First-principles data

Within r²SCAN, lithium molybdenum oxide (Li₅Mo₃O₈) [R3m] is found to have a net spin moment of 0.1 μB per atom. Co3Ga2Al [P4/mmm] was studied in r²SCAN, where its atomic volume equals 12 Å^3/atom. Within r2SCANh, α-Fe₂O₃ is found to have an Eg (r2SCANh) of 2.87 eV and a minimum direct gap minus fundamental gap from r2SCANh of 0.01 eV. Experimentally, it has a band gap of 2.2 eV (hematite). Ti3Co2Ni4Sn3 [P-3m1] (double counting: fixed, kelvin: 600) was studied in PBEsol+DMFT at 600 K with a fixed double counting, paramagnetic, where its paramagnetic DMFT band gap equals 0.0 eV, its DMFT mass enhancement equals 1.5, its DMFT electronic specific heat coefficient per formula unit equals 34.1 mJ/(mol K²), its maximum persistent local moment μ_loc (one Cartesian component, paramagnetic DMFT) equals 0.5 Bohr magnetons and its maximum instantaneous local moment along a single axis (DMFT) equals 1.64 Bohr magnetons. Within r2SCAN+U+rVV10, CsCrCl3 [Cc] is found to have a maximal altermagnetic spin-splitting energy of 0.09 eV, a mean altermagnetic band splitting of 0.032 eV and an energy of the lowest non-altermagnetic order relative to the lowest altermagnetic order of 15.6 meV per magnetic atom. Within DD-RSH-CAM with spin-orbit coupling, LiCd2AlS4 [I-4] is found to have a computed DD-RSH-CAM minimum direct gap minus fundamental gap of 0.00 eV. strontium lutetium zinc oxide (Sr₂Lu₄ZnO₉) [C2/m] was studied in r²SCAN, where its formation energy per atom equals -3.3 eV/atom. Within PBE, copper tungsten selenide (Cu₂WSe₄) [I-42m] is found to have a ρ of 5.46 g/cm^3, an E_hull (compound itself excluded from the hull) of -24 meV/atom and a cohesive energy of 4.04 eV/atom. Within PBE, Zr2Ni2Sn [P4/mbm] is found to have a net spin moment of 0.0 μB per atom. Within r²SCAN, KCo2Te2 [Cmmm] is found to have an atomic volume of 25 Å^3/atom. LaAu₂Sn intermetallic [P6₃/mmc] was studied in r²SCAN, where its net spin moment equals 0.0 μB per atom. calcium copper sulfide (CaCu₂S₂) [P-3m1] was studied in r²SCAN, where its modulus of rigidity equals 37 GPa and its Young's modulus equals 98 GPa. scandium nickel copper silicide (Sc₃NiCuSi) [P2₁/m] (without spin polarization) was studied in r²SCAN, where its atomic volume equals 18 Å^3/atom. rubidium bismuth fluoride (Rb₃BiF₆) [P-31c] was studied in r²SCAN, where its formation energy per atom equals -2.7 eV/atom. CsAl(OH)4 [P4/n] was studied in PBE, where its net spin moment equals 0.0 μB per atom. Within r2SCAN+U, bismuth chromium fluoride (BiCrF₈) [C2/c] (remark: the magnetic order is undecided) is found to have a net spin moment of 0.3 μB per atom. Within r²SCAN, sodium strontium manganese oxide (Na₃SrMnO₅) [P1] is found to have a formation energy per atom of -2.0 eV/atom. β-GaAlO₃ was studied in r²SCAN, where its computed minimum direct band gap equals 4.43 eV. As measured, GaAlO3 (alloy, R-3c) has a band gap of 6.45 eV (film, XPS energy-loss onset). Os5Al4 [I4/mmm] was studied in r²SCAN, where its ρ equals 14.42 g/cm^3, its E_hull (compound itself excluded from the hull) equals 50 meV/atom, its cohesive energy equals 6.48 eV/atom and its density of states at the Fermi level equals 0.56 per eV per atom. Within r²SCAN, barium silver arsenide (BaAg₂As₂) [I4/mmm] is found to have an atomic volume of 24 Å^3/atom. Measurements on BaAg2As2 (I4/mmm) find a volume of 23.02 Å³/atom (295 K, diffraction). Within r2SCAN+rVV10, Mn(SeO₃)₂ [P2₁/c] is found to have a spin polarisation of the current along its most favourable direction of 0.0 %, a maximal altermagnetic spin-splitting energy of 0.00 eV, a mean altermagnetic band splitting of 0.000 eV and an energy of the lowest non-altermagnetic order relative to the lowest altermagnetic order of -5.1 meV per magnetic atom. cesium protactinium oxide (CsPaO₃) [Pm-3m] was studied in r2SCAN+rVV10, where its computed band gap equals 3.2 eV. dysprosium aluminum carbide (Dy₃AlC) [Pm-3m] was studied in r2SCAN+rVV10 (remark: 4f moments left out), where its net spin moment equals 0.0 μB per atom. Within PBEsol, barium calcium manganese hydride (BaCaMnH₇) [P-42₁m] is found to have a ρ of 3.71 g/cm^3. cristobalite-type BAsO₄ was studied in HSE06, where its computed band gap equals 6.9 eV. Within HSE06, Tl₃AsO₃ [P6₃] is found to have a net spin moment of 0.0 μB per atom. Within r2SCAN+U, Fe2GaO4 [Imma] is found to have an atomic volume of 11 Å^3/atom. Within r2SCAN+rVV10, KNiTeO₆ [P312] is found to have an atomic volume of 14 Å^3/atom. BaNi(CO₃)₂ [R-3c] was studied in r²SCAN, where its ρ equals 4.30 g/cm^3, its E_hull (compound itself excluded from the hull) equals 33 meV/atom and its cohesive energy equals 5.79 eV/atom. silver protactinium selenide (AgPaSe₃) [Cmcm] was studied in r2SCAN+rVV10, where its net spin moment equals 0.0 μB per atom. zirconium ruthenium silicide (ZrRu₂Si₂) [I4/mmm] was studied in r²SCAN, where its net spin moment equals 0.0 μB per atom. Within r2SCAN+U, magnesium iron tantalum oxide (Mg₂FeTaO₆) [R3] is found to have a ρ of 5.98 g/cm^3.